Calculated properties

Q: What does HSEsol give for a (112̄0) slab of LuCuS₂ (lutetium copper sulfide) (space group #156) (7.6 Å film)?
A: The calculated band gap is 2.74 eV.

Q: What does LDA give for Ga₂AlSbAs₂ (space group #5)?
A: The calculated band gap is 0.56 eV.

Q: What does rSCAN give for half-Heusler LiCdAs (space group #216)?
A: The calculated band gap is 0.29 eV.

Q: What does RPBE give for the (110) surface of Ni2MnIn (space group Fm-3m) (8.4 Å film)?
A: The calculated band gap is 0.00 eV.

Task: estimate the HSE06@PBE result for zinc-blende boron phosphide (space group #216).
Answer: calculated band gap 1.97 eV
Measurements on BP (F-43m) find a band gap of 2.2 eV (powder, optical spectroscopy).

Task: estimate the LDA result for Ga₂Al₂SbAs₃ (112̄0) (space group #160) (4.1 Å film).
Answer: calculated band gap 1.64 eV

Q: What does HSE06@PBE give for zinc-blende silicon carbide (110) (4.7 Å film, hydrogen-capped)?
A: The calculated band gap is 3.73 eV.
Experimentally, bulk SiC (3C, F-43m) has a band gap of 2.23 eV (298 K, indirect).

Task: estimate the PW91 result for the (100) surface of VCoAg (space group Imm2) (4.4 Å film) (remark: doubtful).
Answer: calculated band gap 0.00 eV

Q: What does HSE06@PBE give for a nanosheet of BiSbTe₃ (space group #11) (2 layers)?
A: The calculated band gap is 0.71 eV.

Q: What does HSE06@PBE give for a (010) slab of CdAs (cadmium arsenide) (space group #61) (7.8 Å film)?
A: The calculated band gap is 1.17 eV.

Task: estimate the HSE06@PBE result for a nanosheet of aluminum nitride (AlN) (space group #187) (1 layer).
Answer: calculated band gap 4.04 eV
Experiment gives bulk AlN (2H, P63mc) a band gap of 6.2 eV (300 K).

Q: What does HSE06@PBE give for LiCa₄B₃N₆ (space group #229)?
A: The calculated band gap is 3.42 eV.

Task: estimate the HSE06 result for Mg₃PSb (space group #67).
Answer: calculated band gap 0.00 eV

Q: What does r2SCAN give for zinc-blende ZnSe (110) (space group #216) (12.0 Å film)?
A: The calculated band gap is 2.25 eV.
Experimentally, bulk ZnSe (F-43m) has a band gap of 2.69 eV (bulk, UV-Vis absorption).

Q: What does PBE0@PBE give for lanthanum tantalate (LaTaO₄) (space group #13)?
A: The calculated band gap is 6.61 eV.

Q: What does r2SCAN give for the (11-20) surface of Ti3NbCN3 (space group R3m) (6.0 Å film)?
A: The calculated band gap is 0.00 eV.